1. rock-salt erbium antimonide in Fm-3m, #225, (111) in-plane biaxial strain of +1%: DFT-PBE average volume per atom 30.6 A^3/atom [measured: unstrained ErSb (Fm-3m): volume = 28.46 Å³/atom (diffraction)]
2. orthorhombic SnPb3Se4 in Cmmm, #65: CHGNet 0.3.0 (machine-learned potential) average volume per atom 29.4 A^3/atom
3. TiTaWSi6 in P2, +1.5% uniaxial strain along [001]: DFT-r2SCAN lattice parameter a 4.712 Å, lattice parameter b 6.482 Å, unit cell dimension c 4.786 Å, theoretical density 7.633 g cm⁻³, nearest-neighbor distance averaged over all atoms 2.532 Å, minimum first-shell coordination distance d_min of W 2.562 Å
4. hexagonal Mg6SiO8 in P63mc, #186: DFT-r2SCAN (remark: doubtful: it includes the strain energy of another functional's geometry) formation enthalpy -2.38 eV/atom
5. rhombohedral InGaS2 in R3m, #160: PET-OMat-S+D3(BJ) (machine-learned potential) average volume per atom 23.8 A^3/atom
6. tetragonal AgBi2 in I4/mmm, #139: PET-MAD-S 1.6 (machine-learned potential) average volume per atom 27.1 A^3/atom
7. monoclinic Mn2P2O7 (manganese pyrophosphate) in P21/c, #14, (001) in-plane biaxial strain of -0.8%: DFT (LDA) (remark: not the ground state) magnetic moment per atom 0.91 Bohr magnetons per atom
8. tetragonal CsMnBi in P4/nmm, #129: DFT-HSE06 theoretical smallest direct gap 1.169 eV, highest spin magnetic moment among all atomic sites 4.430 μ_B [measured: ordered moment = 4.33 μB (for Mn, at 8.5 K, by neutron diffraction, on a powder)]